How well do first-principles methods describe tinaksite (K2NaCa2TiSi7O19(OH))?

Volume
- calculated, r2SCAN: 12.98 Å³/atom
- measured: 12.91 Å³/atom (diffraction)

Density
- calculated, r2SCAN: 2.81 g/cm³
- measured: 2.82 g/cm³ (tinaksite)
- measured: 2.85 g/cm³ (tinaksite, calculated from X-ray cell)